DFT results

Q: What does r²SCAN give for BaSrCuSi (#59)?
A: The calculated electronic band gap is 0.00 eV.

Q: What does HSE06 give for AgGaSnS4 (#82)?
A: The calculated electronic band gap is 2.59 eV.

Task: estimate the HSE06 result for Cu3Mg2SbO6 (#12).
Answer: calculated electronic band gap 2.47 eV

Task: estimate the r²SCAN result for ZrGeP (#129).
Answer: calculated electronic band gap 0.00 eV

Q: What does HSE06 give for ZnGa2ZrN4 (#160)?
A: The calculated electronic band gap is 2.91 eV.

Q: What does r²SCAN give for Ir3Au2B2 (P-4m2)?
A: The calculated electronic band gap is 0.00 eV.

Task: estimate the r²SCAN+rVV10 result for Tl2ZnI4 (P21/m).
Answer: calculated electronic band gap 3.07 eV

Task: estimate the HSE06 result for KLiPt (P4/nmm).
Answer: calculated electronic band gap 1.24 eV

Measurements on CaZn2N2 (P-3m1) find a band gap of 1.9 eV (crystalline CaZn2N2, powder, 300 K, optical absorption).
Q: What does HSE06 give for CaZn2N2 (#164)?
A: The calculated electronic band gap is 1.89 eV.

Q: What does DD-r²SCANH with spin-orbit coupling give for LiTlO2 (#141)?
A: The calculated electronic band gap is 1.58 eV.

In experiments on LiGaO2 (Pna21), the band gap is 5.6 eV (powder, optical band gap).
Task: estimate the DD-r²SCANH with spin-orbit coupling result for lithium gallate (#141).
Answer: calculated electronic band gap 6.74 eV

Task: estimate the r²SCAN result for BaLa2Cu6 (#191).
Answer: calculated electronic band gap 0.00 eV